| Crystal | Symmetry | System | expt. | Functional | Volume [Å³/atom] |
|---|---|---|---|---|---|
| Ru₂WO₆ | P4̄2₁m, No. 113 | no spin | - | r²SCAN | 10.7 |
| P₃O₇ | Pnma, No. 62 | - | - | r²SCAN+rVV10 | 12.0 |
| CuSc₂TaN₄ | Cm, No. 8 | - | - | r²SCAN | 11.5 |
| Sr5GeAs2 | P-1 | - | - | r²SCAN | 33.6 |
| HfMn₂C₂ | P6₃/mmc, No. 194 | - | - | r²SCAN | 11.3 |
| Mn2FeAl | Imm2 | - | - | r²SCAN | 12.9 |
| ZrNbWN₅ | Pbca, No. 61 | - | - | r²SCAN | 13.2 |
| Cu2ScAlO4 | P3 | - | - | r²SCAN | 11.3 |
| Bi₄O₂(SO₄)S₃ | P1̄, No. 2 | - | - | r²SCAN+rVV10 | 17.8 |
| Fe3SnSi | Pmm2 | - | - | r²SCAN | 15.9 |
| Sc3GaO4 | P-1 | - | - | r²SCAN | 12.8 |
| MgHfZn₂ | R3̄m, No. 166 | - | - | r²SCAN | 17.9 |
| Ga5RuO4 | P21/c | - | - | r²SCAN | 11.8 |
| HfTiSbSe₆ | C2/m, No. 12 | - | - | r²SCAN+rVV10 | 25.5 |
| Ni₆FeO₇ | C2, No. 5 | - | - | r²SCAN+U | 9.3 |
| TiC₆ | R3̄m, No. 166 | - | - | r²SCAN | 8.6 |
| BiMoO4 | P-1 | - | - | r²SCAN+rVV10 | 13.8 |
| Mo10P7 | P-6 | no spin | - | r²SCAN+rVV10 | 14.2 |
| Ti₂Si₂O₇ | C2/m, No. 12 | - | - | r²SCAN+U | 11.1 |
| BiCu₄O₄ | P1̄, No. 2 | - | - | r²SCAN+rVV10 | 12.6 |
| Cr₅ZnN₂ | C2/m, No. 12 | - | - | r²SCAN | 11.9 |
| Rb₂(NH₂)Cl | P2₁/m, No. 11 | - | - | r²SCAN+rVV10 | 21.5 |
| Co₂GaTaS₆ | I4̄m2, No. 119 | - | - | r²SCAN+rVV10 | 17.1 |
| As₂Te₃ | Ia3̄, No. 206 | - | As2Te3 (C2/m): volume 28.35 Å³/atom (300 K, diffraction) | r²SCAN+D4 | 31.1 |
| Ba₃Sn₃Bi₄ | P2₁/m, No. 11 | - | - | r²SCAN | 38.7 |
| ZrTaN₃ | R3c, No. 161 | - | - | r²SCAN | 12.1 |
| Zr₂CrAg | P4/nmm, No. 129 | no spin | - | r²SCAN | 18.2 |
| Cr2Te2S | Pbcn | - | - | r²SCAN+rVV10 | 21.6 |
| Ag₂Fe₂ZrO₅ | P1̄, No. 2 | - | - | r²SCAN+U | 12.7 |
| Y₄ZrSi | Cmcm, No. 63 | - | - | r²SCAN | 28.5 |
| Ni2MnGeO6 | R3 | - | - | r²SCAN+U | 9.6 |
| Au2HfS3 | P-1 | - | - | r²SCAN+rVV10 | 22.4 |